First-principles data

* trigonal ordered Mg0.25Zn0.75Se0.75Te0.25 (P3m1): DFT-PBEsol average electron effective mass 0.11 m_e
* trigonal ordered Cd0.5Mg0.5Se (P3m1): DFT (LDA) directional harmonic mean hole mass ⟨1/m_h*⟩⁻¹ 0.413 m_e
* hexagonal HfAuGa (P-62m), on the lattice of HfRhGa: DFT (r2SCAN) B_0 209 GPa
* AlSbSSe3 (P1): MACE-MPA-0+D3(BJ) (machine-learned potential) (remark: doubtful: it relaxed to a cell whose proportions differ from the given one's by over 8%; without LO-TO splitting) highest phonon wavenumber at q = 0 (without LO–TO splitting) 400 cm⁻¹
* monoclinic C10H8BrN3O2 (P21/m), +1% biaxial strain in the (001) plane: vdW-DF-cx computed E_g (direct) 2.416 eV
* trigonal KNiO6I (P312): PET-OMat-S (machine-learned potential) V/N 15.0 Å3/atom
* cubic Co3IrN (Pm-3m): HSE12 maximum local spin moment 2.056 Bohr magnetons
* orthorhombic Au2SiS2Se (Imm2): PET-OMAD-S (machine-learned potential) V/N 21.5 Å3/atom
* monoclinic Ti3Co2RuSi3 (Cm): PET-OMat-S (machine-learned potential) (remark: without LO-TO splitting) highest phonon wavenumber at q = 0 (without LO–TO splitting) 341 cm⁻¹
* orthorhombic NbSn2 (Fddd), +1.6% biaxial strain in the (001) plane: DFT (r2SCAN) longest Sn–neighbour distance in the first coordination sphere 3.713 angstrom, strain component in the direction normal to (001) -1.074 %
* monoclinic SrMg2F6 (C2/m): DFT-PBEsol formation energy per atom -3.64 eV/atom
* triclinic CuAg3C4N4S4 (P1): PET-OMAD-S (machine-learned potential) softest optical mode frequency at q = 0 (negative if unstable) 22.16 cm⁻¹
* tetragonal LaAg2O4 (I41/a): SevenNet-l3i5 (machine-learned potential) formation energy per atom -1.35 eV/atom
* orthorhombic CaTiO3 (Pnma): rigid-ion Morse (force field) V/N 11.2 Å3/atom [observed: volume = 11.17 Å³/atom (298 K, diffraction)]
* orthorhombic CuIrSnSe4 (Imma): MACE-MPA-0 (machine-learned potential) V/N 22.2 Å3/atom
* rhombohedral Mg3Al2O6 (R3m): DFT (r2SCAN) computed E_g (direct) 4.526 eV
* monoclinic Na2CuF4 (P21/c), +1.2% biaxial strain in the (010) plane: DFT (r2SCAN) computed energy gap 1.61 eV
* tetragonal Zr2Ir3CuSi4 (P-4m2), +1% biaxial strain in the (001) plane: hybrid DFT (HSE06) density of states within about 0.2 eV of the Fermi energy 0.344 states/eV per atom, ΔE vs. the undeformed cell 1.358 meV/atom, average in-plane stress (tensile positive) 1.402 GPa
* cubic Sc2Ti6N (Fm-3m), +1.5% uniaxial strain along [001]: DFT-PBEsol V/N 16.3 Å3/atom
* orthorhombic Cd3STe2 (Imm2), -3% biaxial strain in the (001) plane: r2SCAN+rVV10 (remark: doubtful) directional harmonic mean hole mass ⟨1/m_h*⟩⁻¹ 0.220 m_e
* TlNa2Bi (Pmmn): vdW-DF-cx (remark: doubtful: the gap is so narrow that the bands may be inverted) average electron effective mass 0.10 m_e
* B20 PtAl (P213), +1.5% uniaxial strain along [110], other dimensions held: DFT (LDA) computed energy gap 0.00 eV [observed: unstrained PtAl (P213): band gap = 0 eV (a metal, no gap)]
* rhombohedral SnPb3O6 (R3): DD-PBE0 computed energy gap 3.00 eV
* tetragonal Li4UO5 (I4/m): N12 computed E_g (direct) 2.030 eV
* Hf3FeIr2 (P4/mmm): DFT (LDA) (remark: doubtful) net magnetic moment μ 0.15 Bohr magnetons per atom
* BaB6 (Pm-3m): DFT (LDA) V/N 10.7 Å3/atom [observed: volume = 11.11 Å³/atom (diffraction)]
* rhombohedral Sc3GaAl3N7 (R3m): DFT-PBEsol formation energy per atom -1.45 eV/atom
* tetragonal ordered CoGa0.8Al0.2 (P4/mmm), +0.75% uniaxial strain along [110]: hybrid DFT (HSE06) ΔE vs. the undeformed cell 0.574 meV/atom, stress along the uniaxial loading direction (positive for tension) 2.159 GPa
* monoclinic PbCrF4 (C2/m): LAK (remark: doubtful: it includes the strain energy of another functional's geometry) formation energy per atom -2.86 eV/atom
* tetragonal ordered BaMg2Zn0.5Cd0.5Ni (P4mm): hybrid DFT (HSE06) V/N 24.9 Å3/atom
* hexagonal InLiO2 (P63/mmc): DFT (r2SCAN) V/N 13.5 Å3/atom
* cubic FeCo2Pb (Fm-3m): HISS V/N 15.2 Å3/atom